Computed values

| formula | space group | case | method | remark | result | lab value |
|---|---|---|---|---|---|---|
| In3GaSe4 | P3m1 | +1.5% uniaxial strain along [1-100] | PET-MAD-S 1.6+D3(BJ) (machine-learned potential) | - | mean atomic volume 28.4 Å³/atom | - |
| PbSnO₂ | - | two-dimensional structure, -1.5% uniaxial strain along a shortest lattice vector | revPBE | - | energy difference ΔE with respect to the unstrained lattice -0.007 meV atom⁻¹; uniaxial stress (tension positive) 0.007 N/m | - |
| FeCo₃ | Cmmm | - | DFT-PBEsol | - | total magnetic moment per atom 1.82 μB per atom | - |
| ZnO | F-43m | +3% biaxial strain in the (111) plane | DFT (r2SCAN) | - | mean atomic volume 12.2 Å³/atom | unstrained ZnO (P63mc): volume = 11.90 Å³/atom (298 K, diffraction) |
| FeNiB | Ima2 | +3.6% biaxial strain in the (001) plane | DFT-PBE | - | total magnetic moment per atom 0.84 μB per atom | - |
| Mo6CoAg | Pm-3 | +0.8% biaxial strain in the (001) plane | DFT-PBEsol | - | total magnetic moment per atom 0.16 μB per atom | - |
| In₃AlSb₃As | Pmmm | -0.8% uniaxial strain along [100] | SevenNet-0 (machine-learned potential) | - | energy difference ΔE with respect to the unstrained lattice 0.232 meV atom⁻¹; uniaxial normal stress (compression negative) -0.347 GPa | - |
| HInO₂ | Pmn2₁ | - | DFT-PBE | - | electron band mass 0.24 m_e | - |
| K₃Bi (potassium bismuthide) | Fm-3m | at 2 GPa | DFT-PBEsol | - | mean atomic volume 34.6 Å³/atom | K3Bi (P63/mmc) at ambient pressure: volume = 45.17 Å³/atom (diffraction) |
| ordered Cd₀.₂₅Zn₀.₇₅Te | Pm | - | revPBE+D3 | - | mean atomic volume 30.6 Å³/atom | - |
| AuAlF₄ | Cmmm | - | DFT-PBEsol | - | mean atomic volume 14.2 Å³/atom | - |
| InSe (indium monoselenide) | R3m | - | SevenNet-l3i5+D3(BJ) (machine-learned potential) | without LO-TO splitting | ω_max(Γ) 213 cm-1 | highest zone-centre phonon = 227 cm⁻¹ (gamma (layered), Raman) |
| SnHfSiO₆ | P2 | +3% uniaxial strain along [010] | DFT-PBEsol | - | computed minimum direct energy gap 3.532 eV | - |
| ZrV | Cmmm | - | DFT-PBE | not the ground state | crystallographic density Dx 6.475 g/cc; mean nearest-neighbor separation 2.790 angstrom; length of lattice vector a 3.430 angstrom; unit-cell parameter b 4.831 angstrom; cell parameter along the c axis 4.401 angstrom; average distance from the Zr site to its 8 nearest neighbors 2.876 angstrom | - |
| PbTaSbO6 | F-43m | - | LAK | - | computed band gap 3.60 eV | - |
| CuGaSSe | Cc | - | PET-MAD-S 1.6 (machine-learned potential) | - | mean atomic volume 20.2 Å³/atom | - |